Calculated properties

Formula & Symmetry & Functional & Cell volume per atom [Å3/atom] & observed \\
\hline
B2 FeRh & Pm-3m & r²SCAN & 13.4 & volume 13.41 Å³/atom (diffraction) \\
monoclinic Ti2V2Mo6ZnGe3C8 & Cm & r²SCAN & 11.7 & - \\
monoclinic Sn2GeO6 & P2_1/c & r²SCAN & 11.1 & - \\
triclinic Ba23Sr6NiO30 & P1 & PBE0 & 20.2 & - \\
trigonal In2Ga2V2O11 & P321 & r2SCAN+rVV10 & 12.6 & - \\
FeOCl-type TiOCl & - & HSE06 & 19.3 & volume 17.14 Å³/atom (diffraction) \\
M-YTaO4 & C2/c & r²SCAN & 12.3 & YTaO4 (P2/c): volume 12.25 Å³/atom (diffraction) \\
hexagonal Rb2Hf3Te7 & P6_3/m & r2SCAN+rVV10 & 37.5 & - \\
PbO2 & P2/m & r²SCAN & 14.8 & PbO2 (P42/mnm): volume 13.88 Å³/atom (diffraction) \\
orthorhombic ordered Sn0.25Ge0.5Si0.25 & Pna2_1 & r²SCAN & 24.6 & - \\
hexagonal Zr6SiSb2 & P-62m & r²SCAN & 21.7 & - \\
rhombohedral La7YGa8O24 & R32 & HSE06 & 11.7 & - \\
orthorhombic Cu11Sb3 & Amm2 & r²SCAN & 14.0 & volume 13.92 Å³/atom (diffraction) \\
La2CeThN4 & P2/m & r²SCAN & 17.7 & - \\
Ca4Ni3O10 & Pbca & r²SCAN & 10.6 & - \\
tetragonal Li2ZrI6 & P4_2/mnm & HSEsol & 33.8 & - \\